First-principles data

compound	space group	system	method	result	observed
MgZnO2	P-4m2	+1.6% biaxial strain in the (100) plane	GW (G0W0 from PBE)	theoretical band gap 3.59 eV	MgZnO2 (alloy, P63mc): band gap = 4.5 eV (film)
TiRhCoAl	P4mm	-	PET-OMat-S (machine-learned potential)	elastic constant C44 85.44 GPa; Poisson's ratio (Hill average) 0.325; longitudinal speed of sound in a polycrystal 5.991 km/s; transverse speed of sound in a polycrystal 3.052 km/s; elastic Debye temperature 428.1 K	-
zinc-blende cadmium(II) sulfide	-	ε_biax = -1% in the (111) plane	LDA	energy relative to the unstrained cell 1.585 meV/atom; mean in-plane stress, positive in tension -1.043 GPa	-
ordered Zn0.5Hg0.5Se	P3m1	-	PET-OMat-S (machine-learned potential)	shear modulus (Hill average) 18.73 GPa; Young's modulus (Hill average) 49.64 GPa; elastic constant C11 70.01 GPa; elastic constant C12 36.72 GPa; elastic constant C13 30.73 GPa; elastic constant C33 91.48 GPa	-